First-principles data

| compound | symmetry | observed | method | remark | mean atomic volume [Å³/atom] |
|---|---|---|---|---|---|
| ordered Sn0.5Ge0.5S0.25Te0.75 | P-1, triclinic | - | SevenNet-0 (machine-learned potential) | - | 28 |
| ordered Ta0.5Nb0.5MoC2 | Cm, monoclinic | - | PET-OMAD-S (machine-learned potential) | - | 11 |
| B5As3Sb2 | C2, monoclinic | - | GGA-PBEsol | - | 15 |
| Al2O3 | Cmc2_1, orthorhombic | Al2O3 (R-3c): volume = 8.47 Å³/atom (diffraction) | r²SCAN | - | 13 |
| CeRhPb | P-62m | - | GGA-PBEsol | - | 22 |
| ZrPbO4 | I4_1/a, tetragonal | - | r²SCAN | - | 12 |
| ZrMo2O8 | Pmn2_1, orthorhombic | volume = 17.87 Å³/atom (diffraction) | GGA-PBEsol | - | 18 |
| Nb4Co3IrPb4 | P-43m, cubic | - | r²SCAN | - | 19 |
| PdNiAu6 | I4/mmm, tetragonal | - | GGA-PBEsol | - | 16 |
| ordered Sc0.2In0.4Al0.2Ga0.2N | Cm, monoclinic | - | r²SCAN | - | 13 |
| La6As2S | C2/m, monoclinic | - | SevenNet-l3i5 (machine-learned potential) | doubtful: it relaxed to a cell whose proportions differ from the given one's by over 8% | 31 |
| Ba2CdSb2 | Cmc2_1, orthorhombic | - | HSE | - | 38 |
| Cd4TeSe2S | Cm | - | HSE | - | 30 |
| Ni2GeS4 | Fd-3m, cubic | - | GGA-PBEsol | - | 16 |
| Ca6Sc2Cu3Au5 | I4mm, tetragonal | - | SevenNet-0 (machine-learned potential) | - | 22 |
| Li2GeO3 | Imm2, orthorhombic | Li2GeO3 (Cmc21): volume = 10.66 Å³/atom (diffraction) | GGA-PBEsol | - | 11 |
| In2GaSb3 | P-4m2 | - | PET-OMAD-S (machine-learned potential) | - | 33 |
| Al8C2S5O3 | P1, triclinic | - | r²SCAN | - | 16 |
| Ba6Zn6Ge3SnSi2 | P-62m | - | r²SCAN | - | 28 |
| Sr4SiGeO8 | F222 | - | HSE | - | 16 |
| CuZn2P2O8 | P-1 | - | r²SCAN | - | 11 |
| Sr2ZrSnO6 | P2_1/c, monoclinic | - | r²SCAN | - | 14 |
| ordered In0.8Ga0.2As0.2Sb0.8 | Imm2, orthorhombic | - | GGA-PBEsol | - | 32 |
| YNpH4 | P4/mmm | - | MACE-MPA-0 (machine-learned potential) | - | 12 |
| SrAgAl3Ga3 | P4mm, tetragonal | - | GGA-PBEsol | - | 20 |
| BaLaAsSe | R3m, rhombohedral | - | r²SCAN | - | 33 |
| In2Te5(II) | - | volume = 35.19 Å³/atom (diffraction) | r2SCAN+D3(BJ) | - | 35 |
| Ca4PbGeO8 | Cmmm | - | GGA-PBEsol | doubtful: it relaxed to a cell whose proportions differ from the given one's by over 8% | 13 |
| Nb4Co3Rh | Fmm2, orthorhombic | - | r²SCAN | - | 14 |
| NiRh7Pd2 | C2 | - | r²SCAN | - | 14 |
| ordered Sc0.1Ga0.1Al0.8N | Cm, monoclinic | - | PET-MAD-S 1.6 (machine-learned potential) | - | 11 |
| Cs2WOBr5 | I4mm, tetragonal | - | r²SCAN | - | 34 |